Computed values

crystal  space group  system  method  remark  result  experimental value
Mn<sub>4</sub>S<sub>3</sub>Se  Cm  -  HSE06  not the ground state  net moment 2.50 μB per atom  -
Cs<sub>2</sub>AgCl<sub>7</sub>  I4/mmm  -  PBEsol  -  mean electron mass 0.42 electron masses  -
Ba<sub>2</sub>SrAl<sub>2</sub>AsP<sub>3</sub>  Cm  -  HSE06  -  calculated band gap 0.84 eV  -
Au<sub>3</sub>Cd  Pm-3m  -  r²SCAN  -  calculated band gap 0.00 eV  -
Zr<sub>4</sub>V<sub>4</sub>SiGe<sub>3</sub>  I4mm  -  r2SCAN+SOC  -  energy of formation -0.77 eV per atom  -
Mg3Zn2Se5  I-4m2  +1% uniaxial strain along [110]  HISS  -  calculated band gap 3.41 eV  -
HfZrGa  P6<sub>3</sub>/mmc  -  PET-OMat-S (machine-learned potential)  -  volume 19.9 Å³ per atom  -
CoIr<sub>3</sub>Ge<sub>4</sub>  Pm  -  LDA  doubtful: it includes the strain energy of another functional's geometry  energy of mixing from CoGe and IrGe in the Pnma structure 7.639 meV/atom  -
CaMg<sub>3</sub>Zn  I4mm  -  PBEsol  -  energy of formation -0.05 eV per atom  -
Rb<sub>4</sub>SSe  P4/mmm  +1% biaxial (001) strain at constant perpendicular cell length  vdW-DF-cx  -  energy relative to the unstrained cell 1.092 meV/atom; mean in-plane stress, positive in tension 0.421 GPa  -
SnPb₂SSeTe  Amm2  -  Hartree-Fock  -  calculated band gap 4.35 eV  -
LaYSiSe  R3m  -  OFR2  -  energy of formation -1.45 eV per atom  -
monocalcium aluminate (CaAl<sub>2</sub>O<sub>4</sub>)  P2<sub>1</sub>/m  -  r²SCAN  -  volume 10.3 Å³ per atom  CaAl2O4 (P21/c): volume = 12.73 Å³/atom (diffraction)
CoNiZn<sub>2</sub>  P4/mmm  -  PBEsol  -  volume 11.3 Å³ per atom  -
dipotassium disulfide (KS)  Immm  -  r²SCAN  without LO-TO splitting  top optical phonon 480 cm⁻¹  -
Al<sub>2</sub>TeS  R3m  -  PET-OMat-S (machine-learned potential)  doubtful: it relaxed to a cell whose proportions differ from the given one's by over 8%  volume 23.8 Å³ per atom  -
zinc germanium nitride (ZnGeN<sub>2</sub>)  R3m  -  HSE06+D3(BJ)  -  calculated band gap 0.57 eV  ZnGeN2 (Pna21): band gap = 3.4 eV (direct)
InFeF<sub>6</sub>  P-1  -  PBEsol  -  net moment 0.00 μB per atom  -
YNiSi  P-6m2  using the YAuSi cell parameters  PBEsol+DMFT  -  largest lasting moment of a d shell in the paramagnet 0.067 μB; largest instantaneous moment of a d shell 1.005 μB; mass enhancement of the quasiparticles 1.166  -
SnZnSe<sub>2</sub>  R3m  -  rVV10  -  hole mass (harmonic mean over directions) 0.372 m_e; shear modulus (Hill average) 13.04 GPa; Young's modulus (Hill average) 33.84 GPa; elastic constant C11 65.86 GPa; elastic constant C12 24.20 GPa  -
Mo<sub>2</sub>P<sub>3</sub>  P-6m2  biaxially strained by +0.75% in the (0001) plane  PET-MAD-S 1.6 (machine-learned potential)  -  energy relative to the unstrained cell 1.564 meV/atom; mean in-plane stress, positive in tension 2.163 GPa  -
aluminum antimonide (AlSb)  P6<sub>3</sub>/mmc  biaxially strained by -1% in the (0001) plane  LDA  -  volume 22.6 Å³ per atom  unstrained AlSb (F-43m): volume = 28.86 Å³/atom (diffraction)
ZrSeTe  C2/m  -  N12  -  density of states within about 0.2 eV of the Fermi level 0.160 states/eV per atom  -
MgScTa  P3m1  -  revTPSS  -  volume 20.6 Å³ per atom  -
Cd<sub>3</sub>STe<sub>2</sub>  Imm2  -  PBEsol+D4+SOC  -  volume 30.0 Å³ per atom  -
MgZnK2F6  Fm-3m  on the lattice of MgZnTl2F6  r²SCAN  -  static permittivity 8.6  -
Mg<sub>2</sub>Cd<sub>3</sub>S<sub>4</sub>Se  Imm2  biaxially strained by -0.75% in the (001) plane  r²SCAN  -  energy relative to the unstrained cell 0.415 meV/atom; mean in-plane stress, positive in tension -0.363 GPa  -
SrPd<sub>5</sub>  P6/mmm  -  HSE06  -  volume 18.8 Å³ per atom  volume = 18.37 Å³/atom (diffraction)
BaSnN2  I-42d  -  PBEsol+D3(BJ)-ATM  -  bulk modulus 93 GPa  -
SrRhGeSi<sub>2</sub>  I4mm  -  HSEsol  -  bulk modulus 109 GPa  -
NaLiS  F-43m  -  r²SCAN  -  energy of formation -1.34 eV per atom  -
BaSr<sub>2</sub>NiSi<sub>2</sub>O<sub>8</sub>  P-3m1  -  PBEsol  -  energy of formation -2.72 eV per atom  -